CaCu2O2 [I41/amd] by r2SCAN+U+rVV10 → average volume per atom 12.7 Å³/atom
tetragonal Ti<sub>2</sub>W<sub>8</sub>Mn<sub>5</sub> [P4<sub>2</sub>/mnm] by r²SCAN → average volume per atom 14.8 Å³/atom
trigonal LaTiAg<sub>6</sub> [P3m1] by r²SCAN → average volume per atom 19.9 Å³/atom
orthorhombic MgMoCo [Ama2] by r²SCAN → average volume per atom 16.2 Å³/atom
monoclinic Ga<sub>2</sub>Se<sub>2</sub>S [Cc] by r2SCAN+rVV10 → average volume per atom 23.5 Å³/atom
monoclinic KSr<sub>2</sub>Be<sub>2</sub>(BC<sub>4</sub>O<sub>12</sub>)(CO<sub>3</sub>)<sub>2</sub> [C2] by r²SCAN → average volume per atom 11.5 Å³/atom
NiCoSe4 [Pca21] by r²SCAN → average volume per atom 17.6 Å³/atom
rhombohedral Pt<sub>2</sub>CrTe<sub>2</sub> [R3m] by r²SCAN → average volume per atom 24.1 Å³/atom
trigonal ZnScO [P3] by r²SCAN → average volume per atom 13.9 Å³/atom
orthorhombic CuNiGeO<sub>4</sub> [Imma] by r2SCAN+U → average volume per atom 10.1 Å³/atom
monoclinic Ge<sub>2</sub>WSe<sub>7</sub> [C2/m] by r2SCAN+rVV10 → average volume per atom 24.3 Å³/atom
Sn2O4Se [P21/c] by r2SCAN+rVV10 → average volume per atom 13.6 Å³/atom
Mo5P3 [P21/m], no spin by r2SCAN+rVV10 → average volume per atom 14.7 Å³/atom
monoclinic BiMg<sub>2</sub>Se<sub>3</sub>F [P2<sub>1</sub>/m] by r2SCAN+rVV10 → average volume per atom 24.9 Å³/atom
tetragonal W<sub>4</sub>Tc [I4/m] by r²SCAN → average volume per atom 15.6 Å³/atom
triclinic CoScZrO<sub>5</sub> [P-1] by r2SCAN+U → average volume per atom 10.7 Å³/atom
monoclinic Na<sub>4</sub>B<sub>2</sub>O<sub>5</sub> [C2/c] by r²SCAN → average volume per atom 11.2 Å³/atom [experiment: volume = 11.42 Å³/atom (diffraction)]
Y2FeMoO6 [R3] by r2SCAN+U → average volume per atom 12.4 Å³/atom
monoclinic MgSbTe [Pm] by r2SCAN+rVV10 → average volume per atom 32.6 Å³/atom
rhombohedral HfZrTi<sub>2</sub>Mn<sub>8</sub> [R3m] by r²SCAN → average volume per atom 15.2 Å³/atom
InMoO3 [P21/c] by r²SCAN → average volume per atom 13.7 Å³/atom
Tl2HgO2 [C2/m] by r2SCANh → average volume per atom 23.2 Å³/atom
tetragonal Mn<sub>11</sub>Si<sub>9</sub>N<sub>20</sub> [I-4] by r²SCAN → average volume per atom 10.6 Å³/atom
monoclinic LiMnOsTcO<sub>6</sub> [C2] by r2SCAN+U → average volume per atom 10.4 Å³/atom